First-principles data

[r²SCAN+rVV10] Ca5Ge3O11 [P-1], (100) slab: γ_surf = 0.99 J/m²
[r²SCAN0] Sr8LaZr7O24 [P-1]: E_f = -3.50 eV/atom
[r²SCAN] TiRh15Co8S32 [R3m]: bulk modulus K = 106 GPa
[PBEsol] PtBiSb [P213], (110) surface (remark: perhaps lowered by a distortion): γ_surf = 0.90 J/m²
[r²SCAN+rVV10] Cu2CaSi2 [I4/mmm]: Wulff shape elongation = 1, degree of flatness of the equilibrium particle shape = 1.05, relative area of the most exposed facet family in the Wulff construction = 39 %, ⟨γ⟩_Wulff = 1.429 J/m², E_form (5 nm NP) = -0.259 eV/atom, equilibrium morphology sphericity = 0.95
[r²SCAN] Ga21Pd10Ho4 [C2/m]: E_f = -0.66 eV/atom
[r²SCAN+rVV10] KSbSe2 [P-1], (011) slab: γ_surf = 0.27 J/m²
[r²SCAN+rVV10] SrZnB2O5 [C2]: bulk modulus K = 73 GPa
[r²SCAN+rVV10] Ga2CdSe2 [R-3m], (0001) slab: E_vac − E_CBM (semilocal DFT) = 4.09 eV, ionisation potential from a semi-local functional = 4.54 eV
[r²SCAN] PdMgLaSi2 [P4/nmm]: G-modulus = 54 GPa, modulus of elasticity = 135 GPa
[PBEsol] ZnPtHf [Cmcm]: G-modulus = 60 GPa, modulus of elasticity = 161 GPa
[r²SCAN+rVV10] Tc2MoTi [Fm-3m], (110) slab: work function φ = 4.72 eV
[r²SCAN] Ti2LiO4 spinel, (100) slab: E_ads(H) from r2SCAN = -0.148 eV
[r²SCAN+rVV10] Pb3Na2Br8 [R-3m]: mass density = 4.78 g/cc, ΔE vs. competing phases = 57 meV per atom, cohesive energy per atom = 3.03 eV/atom
[r²SCAN] Al6Sr4O13 [I-43m]: mean atomic volume = 16.2 Å³/atom
[r²SCAN] SnPd14Mg [P4/mmm]: mean atomic volume = 15.2 Å³/atom
[r²SCAN] ZnNi3B2 [C2/m], (201) slab, spin-restricted: γ_surf = 2.02 J/m²
[r²SCAN] In3AuMg6 [P21/m], (31-1) slab: γ_surf = 0.56 J/m²
[r²SCAN] Sc2Ge [Pnma], (100) slab: γ_surf = 1.46 J/m²
[r²SCAN] Sc6AgS4 [Cmcm]: G-modulus = 52 GPa, modulus of elasticity = 131 GPa
[HSE06] Al2BiNdO6 [Imm2]: mean atomic volume = 10.7 Å³/atom
[r²SCAN] B19 PdTi [Pmma]: mean atomic volume = 15.5 Å³/atom; vs lab value: PdTi (Pm-3m): volume 16.08 Å³/atom (diffraction)
[r²SCAN] Sc3Rh2Hg3 [P-62m]: mass density = 10.18 g/cc, ΔE vs. competing phases = 6 meV per atom, cohesive energy per atom = 3.71 eV/atom, electronic density of states at the Fermi level N(EF) = 0.56 per eV per atom
[r²SCAN+rVV10] Ta3SeI7 [P63mc]: E_f = -0.62 eV/atom
[r²SCAN] PdRe3 [P63/mmc]: mass density = 18.96 g/cc, ΔE vs. competing phases = -44 meV per atom, cohesive energy per atom = 6.74 eV/atom, electronic density of states at the Fermi level N(EF) = 0.35 per eV per atom
[r²SCANh] SnIn4Se8 [R3m]: E_f = -0.64 eV/atom
[DD-RSH-CAM, as a correction to r²SCAN+rVV10] ZnGa2GeN4 [Pmn21], (110) surface: E_vac − E_VBM (DD-RSH-CAM, lowest-energy surface) = 6.78 eV, electron affinity (EA) from the DD-RSH-CAM hybrid functional = 3.03 eV
[B3LYP] Ga24In7BiO48 [Cm]: total magnetic moment per atom = 0.00 μB per atom
[r²SCAN+rVV10] marcasite-type OsP2 [Pnnm]: mass density = 9.50 g/cc, ΔE vs. competing phases = -130 meV per atom, cohesive energy per atom = 5.84 eV/atom; vs lab value: density 9.47 g/cm³ (orthorhombic)
[r²SCAN] AlCu2Ca [P63/mmc]: G-modulus = 34 GPa, modulus of elasticity = 87 GPa
[r²SCAN] Ni7GeAs2 [Pnma]: E_f = -0.13 eV/atom
[r²SCAN] TmRhAl [Pnma]: mean atomic volume = 18.4 Å³/atom